DFT results

At the a learned potential, at 300 K with vibrations, on a structure that the potential relaxed and DFT didn't level, Sr₁₂Zn₂Co₆O₂₅ [C2/m] shows a mean atomic volume at T = 300 K from a machine-learned force field with lattice vibrations of 13.28 Å³/atom.
At the a learned potential, at 300 K with vibrations, on a structure that the potential relaxed and DFT didn't level, chalcopyrite ZnGeP₂ shows a mean atomic volume at T = 300 K from a machine-learned force field with lattice vibrations of 20.01 Å³/atom. Experiment gives it a volume of 20.05 Å³/atom (diffraction).
At the a learned potential, at 300 K with vibrations, on a structure that the potential relaxed and DFT didn't level, Hf₂ZrSi₂ [Pmc2₁] shows a mean atomic volume at T = 300 K from a machine-learned force field with lattice vibrations of 18.23 Å³/atom.
At the a learned potential, at 300 K with vibrations, on a structure that the potential relaxed and DFT didn't level, calcite-type AlBO₃ shows a mean atomic volume at T = 300 K from a machine-learned force field with lattice vibrations of 7.91 Å³/atom. Experiment gives it a volume of 7.91 Å³/atom (diffraction).